DFT results

r²SCAN gives tetragonal Ag2FeNi in P4mm (remark: doubtful: it includes the strain energy of another functional's geometry) a heat of formation of 0.18 eV atom⁻¹.

HSE predicts that TiZnIn in P63/mmc has a volume of 17.6 A^3/atom.

PBEsol+U predicts that monoclinic O7Ti2Tl2 in C2/m has a volume of 15.0 A^3/atom.

MVS gives K2TiBr4I2 in C2/m an absorption edge at α = 10 μm⁻¹ of 1.814 eV, a 589 nm reflectivity of 17.89 %, a RI at 589 nm of 1.950, a k (589 nm) of 0.892, a RI at 193 nm of 1.409 and a k (193 nm) of 0.373.

r²SCAN predicts that monoclinic ordered Y3Sc0.5In0.5N4 in C2/m (+1% biaxial strain in the (001) plane) has a longest Sc bond length in the first coordination shell of 2.357 angstrom and a lattice strain Δd/d_0 of the (001) planes of -0.539 %.

WC gives orthorhombic ordered MoIn0.5Ga0.5O4 in Imm2 (at 2.5 GPa) a calculated band-gap energy of 0.00 eV.

PET-OMat-S (machine-learned potential) gives cubic CoLiPbZr in F-43m a volume of 16.4 A^3/atom.

GGA-PBEsol gives tetragonal Ga2Ir3Ta in P4/mmm (at 5 GPa) a volume of 14.1 A^3/atom.

r²SCAN predicts that cubic Co2Ta in Fd-3m (-3% uniaxial strain along [111]) has a N(E) within ~0.2 eV of E_F of 0.910 states/eV per atom, a spin polarization ratio near the Fermi energy of 8.54 % and a largest local spin magnetic moment μ_spin of 1.450 Bohr magnetons.

PBEsol+SOC gives tetragonal CrO6Sn2 in P42/mnm a N(E) within ~0.4 eV of E_F of 0.256 states/eV per atom, a largest local spin magnetic moment μ_spin of 1.991 Bohr magnetons and a maximum absolute site-resolved orbital moment m_orb of 0.033 Bohr magnetons.

HSE gives tetragonal Ba2CaRuSe6 in I4/m (-2.4% biaxial strain in the (001) plane) a net magnetization of 0.00 μB/atom.

r²SCAN gives tetragonal InIr2Ti2 in P4/mbm a theoretical density of 11.91 g/cm^3, an average nearest-neighbor distance ⟨d_NN⟩ of 2.694 angstrom, a length of lattice vector a of 7.477 angstrom, a lattice parameter c of 2.967 angstrom and a ⟨d_NN⟩ (Ir site, 11-fold coordination) of 2.773 angstrom.

SevenNet-0 (machine-learned potential) gives orthorhombic Mn5Rh in Amm2 a G_VRH of 58.08 GPa, a Hill-averaged Young's modulus of 164.5 GPa, a ν_VRH of 0.416, a longitudinal sound velocity v_l (polycrystalline) of 6.676 km/s, a S-wave velocity of the polycrystalline material of 2.534 km/s and an elastic-constant Debye temperature T_D of 378.6 K.

r2SCAN+SOC gives rhombohedral AgAu2In2Pt in R3m a N(E) within ~0.2 eV of E_F of 0.379 states/eV per atom.

SG4 predicts that tetragonal Hg8Ni in I4/mmm (on the lattice of NiAu8) has a N(E) within ~0.2 eV of E_F of 0.374 states/eV per atom.

GGA-PBEsol predicts that CuZnO2 in P3m1 has a N(E) within ~0.2 eV of E_F of 0.685 states/eV per atom and a mean carrier speed at the Fermi energy of 2.147 10⁵ m/s.

GGA-PBEsol predicts that tetragonal Fe4MnNi2PdPt4 in P4mm has a N(E) within ~0.4 eV of E_F of 0.962 states/eV per atom, a spin polarization ratio near the Fermi energy of -27.47 % and a largest local spin magnetic moment μ_spin of 3.368 Bohr magnetons.

SCAN gives tetragonal In4IrRh in P4/mmm a volume of 20.8 A^3/atom.

GGA-PBEsol gives tetragonal Pt2Si in I4/mmm (-2% uniaxial strain along [110]) a volume of 15.2 A^3/atom. In the lab, unstrained Pt2Si (I4/mmm) shows a volume of 15.49 Å³/atom (diffraction).

r²SCAN gives tetragonal AgAlSc4Se8 in P-42m (+1.2% uniaxial strain along [100]) a directionally averaged hole effective mass (harmonic mean) of 1.206 m_e, a ΔE vs. the undeformed cell of 0.212 meV/atom and a uniaxial stress σ (positive in tension) of 0.217 GPa.

PET-OMAD-S+D3(BJ) (machine-learned potential) predicts that hexagonal ordered Sr1.5Ca1.5As2Bi in P-62m has a bulk modulus B of 44 GPa.

GGA-PBEsol predicts that orthorhombic Ag3Cl2S in Immm has a heat of formation of -0.25 eV atom⁻¹.

HSE predicts that tetragonal AgIn5La in P4/mmm (-2.25% biaxial strain in the (001) plane) has a ΔE vs. the undeformed cell of 6.701 meV/atom and an average of the two in-plane principal stresses (tension taken as positive) of -2.045 GPa.

rVV10 predicts that trigonal AgAl4Co3 in P3m1 (remark: without LO-TO splitting) has a highest Γ-point phonon frequency of 340 cm^-1.

HSE gives TiTaIrNi5 in Pmm2 (-0.5% biaxial strain in the (010) plane) a calculated band-gap energy of 0.00 eV.

DSH predicts that trigonal CGd2N2O2 in P-3m1 has a net magnetization of 2.00 μB/atom.

GGA-PBEsol gives KU2S6 in Immm a heat of formation of -1.23 eV atom⁻¹.

r²SCAN gives orthorhombic S2Sc2Se in Immm (+3% shear strain between [001] and [100]) (remark: doubtful) a directionally averaged hole effective mass (harmonic mean) of 0.357 m_e.

BEEF-vdW gives orthorhombic AgCu3 in Pmmn a volume of 14.0 A^3/atom.

rVV10 gives alpha-O in C2/m (-4.5% biaxial strain in the (100) plane) a net magnetization of 1.00 μB/atom.

PBE0-1/3 predicts that orthorhombic ordered Cd0.25Hg0.25Zn0.5S in Aem2 (remark: doubtful: it includes the strain energy of another functional's geometry) has a relative energy vs. I-4 ordering of 3.840 meV/atom.

PET-MAD-S 1.6 (machine-learned potential) predicts that orthorhombic Ag3GaSr4 in Pmm2 has a volume of 31.5 A^3/atom.